{"formula": "thortveitite-type Cd₂V₂O₇", "case": "substitutional F impurity at the O site (F_{O}) (site 1 of 3), substitution level 1/21", "xc": "r²SCAN+rVV10", "M_tot per cell [μB]": 1, "maximum local spin moment [μB]": 0.340}
{"formula": "tetragonal RhNiAs(100) surface", "sg": "P4/nmm", "case": "3.6 Å slab", "xc": "LDA", "remark": "doubtful: it includes the strain energy of another functional's geometry", "surface energy γ [J m-2]": 1.97}
{"formula": "hexagonal LaPd₂Zn", "sg": "P6₃/mmc", "xc": "MACE-MPA-0 (machine-learned potential)", "shear modulus (VRH average) [GPa]": 28.93, "E_Hill [GPa]": 76.90, "C11 [GPa]": 123.6, "C12 [GPa]": 62.39, "C13 [GPa]": 50.68, "C33 [GPa]": 105.2}
{"formula": "trigonal Rb₂SnF₆", "sg": "P3̄", "case": "neutral Rb-site vacancy (VRb), 27-atom cell, chemical potentials of the pure elements", "xc": "SCAN", "remark": "doubtful: it includes the strain energy of another functional's geometry", "ΔEf [eV]": 7.92}
{"formula": "monoclinic ordered Cd₀.₆Hg₀.₂Zn₀.₂Te", "sg": "Cm", "xc": "PET-OMat-S (machine-learned potential)", "cell volume per atom [A^3/atom]": 35.0}
{"formula": "cubic Na₂MoO₄", "sg": "Fd3̄m", "xc": "r2SCAN", "ΔHf [eV atom⁻¹]": -2.24, "experimental value": "formation enthalpy = -368 kcal/mol (298 K)"}
{"formula": "tetragonal GaIn₂NAs₂", "sg": "I4̄m2", "xc": "SevenNet-l3i5 (machine-learned potential)", "cell volume per atom [A^3/atom]": 22.2}
{"formula": "tetragonal Rb₃NbO₈", "sg": "I4̄2m", "xc": "r2SCAN", "a-axis lattice constant [angstrom]": 7.100, "unit-cell edge length c [angstrom]": 7.962, "experimental value": "a = 7.061, c = 8.063 Å (single crystal, single-crystal X-ray diffraction)"}
{"formula": "tetragonal SrSc₂HfGe₂(100) surface", "sg": "I4mm", "case": "8.5 Å slab", "xc": "PBE", "mean nearest-neighbor separation [angstrom]": 2.821, "geometric slab thickness excluding atomic radii [angstrom]": 7.620, "shortest nearest-neighbor distance [angstrom]": 2.704}
{"formula": "monoclinic FeCoNi(001) surface", "sg": "P2/m", "case": "12.3 Å slab", "xc": "PBE", "mean nearest-neighbor separation [angstrom]": 2.473, "geometric slab thickness excluding atomic radii [angstrom]": 10.17, "shortest nearest-neighbor distance [angstrom]": 2.458}
{"formula": "rhombohedral ordered Cd₀.₅Hg₀.₅Se₀.₅Te₀.₅(112̄0) surface", "sg": "R3m", "case": "4.5 Å slab", "xc": "HSEsol", "calculated VBM–CBM gap [eV]": 2.34}
{"formula": "Co3Ni3Sb2", "sg": "P4mm", "xc": "PET-OMat-S (machine-learned potential)", "bulk elastic modulus [GPa]": 176}
{"formula": "trigonal CsTlI₂(101̄0) surface", "sg": "P3̄m1", "case": "13.5 Å slab", "xc": "HSE06@PBE", "calculated direct gap Eg,dir [eV]": 3.704}
{"formula": "trigonal ordered Bi₂Te₀.₂₅Se₀.₇₅", "sg": "P3m1", "case": "substitutional Sn impurity at the Bi site (SnBi) (site 6 of 8), substitution level 1/32", "xc": "PBE+D3(BJ)", "a-axis lattice constant [angstrom]": 4.197, "unit-cell edge length c [angstrom]": 24.26, "average distance from the dopant site to its 6 nearest neighbors [angstrom]": 3.201, "volume change per atom [%]": -0.564}
{"formula": "HfNb2", "sg": "P-3m1", "case": "(11-20) surface, 7.1 Å film", "xc": "PBEsol", "surface energy γ [J m-2]": 2.07}
{"formula": "orthorhombic PtNiAl₂(110) surface", "sg": "Pmmm", "case": "6.4 Å slab", "xc": "r2SCAN", "remark": "doubtful: it includes the strain energy of another functional's geometry", "surface energy γ [J m-2]": 1.45}
{"formula": "AuInSn", "sg": "Amm2", "xc": "SCAN", "N(E) within ~0.4 eV of EF [states/eV per atom]": 0.337}
{"formula": "cubic KWO₃", "sg": "Pm3̄m", "xc": "r2SCAN", "a-axis lattice constant [angstrom]": 3.923, "theoretical density [g cm⁻³]": 7.450, "mean nearest-neighbor separation [angstrom]": 2.124, "average distance between K and its 12 nearest neighbours [angstrom]": 2.774}
{"formula": "trigonal TaSiC₂", "sg": "P3m1", "case": "substitutional Al impurity at the Si site (AlSi) (site 3 of 3), 16.7% Al-doped", "xc": "PBE", "a-axis lattice constant [angstrom]": 3.248, "unit-cell edge length c [angstrom]": 16.54, "average distance from the dopant site to its 4 nearest neighbors [angstrom]": 1.999, "volume change per atom [%]": 1.257}
{"formula": "rhombohedral ordered AlP₀.₇₅As₀.₂₅(112̄0) surface", "sg": "R3m", "case": "9.8 Å slab", "xc": "PET-MAD-S 1.6 (machine-learned potential)", "surface energy γ [J m-2]": 0.95}
{"formula": "monoclinic TiSnSe₄", "sg": "P2/m", "xc": "LDA", "lowest optical phonon frequency at Γ (imaginary shown as negative) [cm⁻¹]": 50.96}
{"formula": "wurtzite ZnO", "sg": "P63mc", "case": "F substituting for O, 1 in 18", "xc": "r2SCAN", "substitutional energy [eV]": 0.21}
{"formula": "tetragonal AgGaS₂(110) surface", "case": "7.9 Å slab", "xc": "PBE", "electron affinity [eV]": 4.11}
{"formula": "3R-WS₂", "xc": "r²SCAN+D3(BJ)", "cell volume per atom [A^3/atom]": 18.0, "experimental value": "volume = 17.74 Å³/atom (diffraction)"}